DFT results

Task: estimate the PET-OMat-S (machine-learned potential) result for Zr5C2N3 in #12.
Answer: E_f -1.50 eV per atom

Task: estimate the PBE result for In2GaP3 in P3m1.
Answer: volume per atom 24.6 Å³/atom

Q: What does rigid-ion Morse (force field) give for Ti2SrBaO6 in #225 (+3% uniaxial strain parallel to [111])?
A: The volume per atom is 12.7 Å³/atom.

Task: estimate the PBE result for orthorhombic NiGe in Pnma (+2% biaxial strain in the (001) plane).
Answer: volume per atom 14.0 Å³/atom
In experiments on unstrained NiGe (Pnma), the volume is 13.40 Å³/atom (diffraction).

Q: What does PBEsol give for Tl3TaSe4 in I-43m?
A: The static relative permittivity is 19.9.

Task: estimate the PBE result for GeHf2N4 in #6 (remark: doubtful).
Answer: hole effective mass (harmonic mean over directions) 2.033 m₀

Task: estimate the PBEsol result for Bi2Sn6AuCu in #5.
Answer: E_f -0.03 eV per atom

Task: estimate the PBE result for Cu7InO4 in #12.
Answer: volume per atom 14.8 Å³/atom